Calculated properties

Within HSE06 hybrid DFT, Ag2MgS4Si (space group I-42m) is found to have a cell volume per atom of 21.8 Å3/atom.
Within DFT (PBEsol), AgCu3Mg4Sb4 (space group P-43m) is found to have a cell volume per atom of 20.3 Å3/atom.
HfS6Se2TiZr2 (space group Cm) was studied in optPBE-vdW, where its formation energy equals -1.58 eV/atom.
As measured, CaAlSiN3 (orthorhombic, Cmc21) has a band gap of 4.91 eV. Within GW (G₀W₀@HSE06), CASN (space group P21) is found to have a computed energy band gap of 5.70 eV.
ZnSiN2 (space group R-3m) (+0.8% uniaxial strain along [0001]) was studied in DFT (PBEsol), where its electron band mass equals 0.43 m_e.
BaGa4O8Sr (space group P-31m) was studied in DFT-LDA, where its computed minimum direct energy gap equals 2.789 eV.
Within r2SCAN+D3(BJ)-ATM, zinc cyanamide (space group I-42d) (-1.5% strain applied along the [110] axis) is found to have an average high-frequency dielectric constant of 3.487 and a long-wavelength refractive index n∞ averaged over polarisation directions of 1.867.
Bi6La2LuY3 (space group C2/m) was studied in MACE-MPA-0 (machine-learned potential), where its cell volume per atom equals 33.3 Å3/atom.
CsO2Rb (space group Imm2) was studied in HSE06 hybrid DFT, where its computed minimum direct energy gap equals 3.187 eV.
AgRh2Ru (space group P3m1) (lattice parameters set to RuCo2Ag values) was studied in PBEsol+SOC, where its DOS near EF (about ±0.2 eV) equals 1.221 states/eV per atom.
Within PET-OMAD-S (machine-learned potential), L12 LaPb3 is found to have a longitudinal wave velocity of the polycrystalline aggregate of 2.291 km s⁻¹, a S-wave velocity of the polycrystalline material of 0.902 km s⁻¹ and a θD from the mean sound velocity of 98.51 K.
In experiments on unstrained CuCrO2 (R-3m), the ordered moment is 2.8 μB (single crystal, for Cr, 5 K, neutron diffraction). Within B3PW91, cuprous chromite (space group Cmcm) (+1.5% strain applied along the [100] axis) is found to have a maximum atom-resolved spin moment of 2.828 μ_B.
Within r2SCAN meta-GGA, AgBr4InRb2 (space group P2/m) is found to have a mean distance d_avg of the 6 nearest atoms from the Ag site of 3.039 Å.
Within SCAN0, Mg3BN3 (space group P63/mmc) is found to have a computed energy band gap of 3.49 eV.
Within DFT (PBEsol), AlCOY (space group R-3m) is found to have a hole eff. mass (directional harmonic avg.) of 0.403 m_e, a GH of 108.2 GPa, a Hill-averaged Young's modulus of 265.6 GPa, a C11 of 311.1 GPa and a C12 of 77.02 GPa.
Within MS-PBEl, GaAlB2N4 (space group Pm) is found to have a hole eff. mass (directional harmonic avg.) of 0.730 m_e.